Simulation summary

According to PBEsol, AgAuICl [Cm] has a V/N of 32.8 Å3/atom. When CaAuP (P63/mmc) is measured, the volume is 20.47 Å³/atom (diffraction). At the AM05 level, CaAuP [Amm2] shows a V/N of 20.6 Å3/atom.